DFT results

According to r²SCAN, Mg4NiRh3 [R-3m] has a volume-normalized absorption cross section of a small nanosphere in water (400–700 nm) of 23 μm²/μm³ and a volume-normalized absorption cross section of a small nanosphere in water (700–1350 nm) of 6.3 μm²/μm³. At the r²SCAN+rVV10 shifted to the HSE06 gap level, C7H6ClFN2S [P-1, #2] shows a static refractive index n(0) of 1.82, a high-frequency dielectric constant ε_∞ of 3.32, a RI at 589 nm of 1.87, a long-wavelength Δn of 0.360, a birefringence at 589 nm of 0.408 and an Abbe number (ν_d) of 21. At the r²SCAN level, Hf2Rh5Sb [Pbam, #55] shows a mean Hf Bader volume of 12.1 Å^3, a mean Rh Bader volume of 17.1 Å^3 and a mean Sb Bader volume of 17.0 Å^3. At the r²SCAN level, NbV5Ir2 [P-4m2, #115] shows a n(Nb 4d) per atom summed over filled states of 4.4, an occupied Nb 4d band center relative to the Fermi level of -2.77 eV, a n(V 3d) per atom summed over filled states of 3.9, an occupied V 3d band center relative to the Fermi level of -1.93 eV, a n(Ir 5d) per atom summed over filled states of 7.8 and an occupied Ir 5d band center relative to the Fermi level of -3.97 eV. At the r²SCAN with spin–orbit coupling level, K3NaO(NO2)2 [Immm, #71] shows a spin-splitting energy ΔE (VB) of 0.00 meV, a valence-band linear Rashba/Dresselhaus spin-splitting coefficient of 0.00 eV Å, a spin-orbit-induced spin splitting in the conduction band of 0.00 meV and a spin-splitting parameter α of the conduction band of 0.00 eV Å. According to r²SCAN, Ta3Nb4W [P4/mmm, #123] has a formation energy per atom of 0.0 eV atom⁻¹. According to r²SCAN+U+rVV10, γ-FeO(OH) [Cmc21] has an electron effective mass along [100] of 1.2 m_e and an electron effective mass along b of 32 m_e. According to r²SCAN, La8Zn2Ga [C2/m, #12] has an imaginary part of the interband dielectric function at 0.5 eV of 96, an imaginary part of the interband dielectric function at 0.75 eV of 66, an imaginary part of the interband dielectric function at 1 eV of 49, an imaginary part of the interband dielectric function at 1.25 eV of 41, an imaginary part of the interband dielectric function at 1.5 eV of 35 and an imaginary part of the interband dielectric function at 2 eV of 25. At the r²SCAN level, NaPt2Ga2 [P4/mbm, #127] shows a real dielectric function ε_1(633 nm) of -4.3 and an imaginary permittivity ε″ at 633 nm of 9.9. According to r²SCAN, ZrRhPdZn [I-4m2, #119] has a L* value of 76, a redness (a*) of -1, a CIELAB b* (+ yellow, − blue) of 1 and a chroma C* of 1. According to r²SCAN+rVV10, SmB6O8[B(OH)3](OH)5 [P-1, #2] has a C44 of 9.9 GPa, a C55 of 23.9 GPa, a C66 of 38.5 GPa, a C14 of 6.7 GPa, a C15 of 4.4 GPa and a C16 of -0.1 GPa. According to r²SCAN+rVV10, Ba2IrN [P4/mmm, #123] has a magnitude of the N quadrupole coupling constant of 1.96 MHz and a highest NQR transition frequency for N of 1.47 MHz. At the HSE level, RaVSi2O7 [I4/mmm, #139] shows a calculated E_g (direct) of 4.16 eV and a calculated band gap in the presence of spin-orbit coupling of 4.15 eV. According to r²SCAN+rVV10, La2Pa2Te7 [Imm2] has a net magnetic moment μ of 0.2 μ_B/atom. At the r²SCAN+rVV10 level, C10H12N4O [P2/c, #13] shows a m_h* along b of 1.3 m_e, a hole eff. mass (23° from c) of 2.3 m_e and a m_h* at 6° from [101] of 6.2 m_e. According to r²SCAN, HfAuIn [I4/mmm, #139] has a L* value of 82, a redness (a*) of -3, a CIELAB b* (+ yellow, − blue) of -1 and a chroma C* of 3. At the r²SCAN+rVV10 level, Cs2LiRhCl6 [P-3m1] shows a magnitude of the Cl quadrupole coupling constant of 36.6 MHz and a highest NQR transition frequency for Cl of 18.3 MHz. According to r²SCAN, Am2O2(CO3) [Cmcm, #63] has a conduction-band effective mass along c of 2.9 m_e, an electron effective mass along b of 7.0 m_e and an electron effective mass along [100] of 11 m_e. According to r²SCAN, MgFeRhPt [F-43m, #216] has an imaginary part of the interband dielectric function at 3 eV of 19 and an imaginary part of the interband dielectric function at 5 eV of 7.0. According to r²SCAN with spin–orbit coupling, NaAgHgBr4 [Imma, #74] has a r2SCAN+SOC band gap of 1.16 eV. At the r²SCAN level, Ba2AgInO4 [P4/mmm] shows a shear modulus G of 27.5 GPa, an elastic modulus (E) of 74.7 GPa, a Poisson's coefficient ν of 0.36, a ρ_calc of 6.27 g cm⁻³, a bulk modulus B of 88.3 GPa and a universal anisotropy index A^U of 4.9. At the r²SCAN+rVV10 level, SrYAgTe2S [Cmcm, #63] shows a formation energy per atom of -1.6 eV atom⁻¹. According to r²SCAN, Yb2LuBiO6 [P21/c, #14] has a hull distance of 155 meV per atom, an energy of cohesion of 5.64 eV atom⁻¹, a ρ_calc of 9.69 g cm⁻³ and a ΔH_f (incl. SOC) of -2.838 eV atom⁻¹. According to r²SCAN, ZrRuRhAl [F-43m, #216] has a B/G of 1.92, a longitudinal wave velocity of 6.31 km s⁻¹, a shear-wave speed c_s of 3.50 km s⁻¹, a v_m of 3.90 km s⁻¹, a Debye temperature (Θ_D) of 466 K and a κ_L,min of 1.2 W/m-K. According to r²SCAN, RbCeF5 [C2/c, #15] has an electron effective mass m* of 42.00 m_e. At the r²SCAN level, LaAgSi [P63/mmc, #194] shows a R(450 nm) of 40 %, a R(550 nm) of 43 %, a R(633 nm) of 49 % and a R(650 nm) of 51 %. According to r²SCAN, V2Re [I4/mmm, #139] has a real dielectric function ε_1(633 nm) of 3.7 and an imaginary permittivity ε″ at 633 nm of 27. According to r²SCAN, Na2Cr2O7 [P-1, #2] has a volume of 14 Å³ per atom. According to r²SCAN, SrPt4Zn8 [I4/mmm] has a density of states at the Fermi level of 0.35 per eV per atom. According to r²SCAN, VCoIr6 [P4/mmm, #123] has a mean V Bader volume of 8.4 Å^3, a mean Co Bader volume of 9.3 Å^3 and a mean Ir Bader volume of 15.3 Å^3. At the r²SCAN shifted to the HSE06 gap level, LiAc2IrO6 [R-3, #148] shows a calculated excess of the optical onset over the energy gap of 0.07 eV, a direct optical absorption onset E_onset at 10 μm⁻¹ of 1.36 eV, an absorption coefficient at 589 nm from direct transitions of 28 per μm and a theoretical maximum power conversion efficiency of a 0.5 μm thick solar cell from direct absorption of 24.1 %. In the lab, PbO (P4/nmm) shows a smallest direct gap of 2.84 eV (300 K, optical absorption). In the lab, PbO (phase not stated) shows a band gap of 2.0 eV. At the HSE level, PbO [Imm2] shows a calculated E_g (direct) of 2.27 eV, a calculated band gap in the presence of spin-orbit coupling of 1.77 eV and a calculated minimum direct band gap with spin-orbit coupling of 2.24 eV.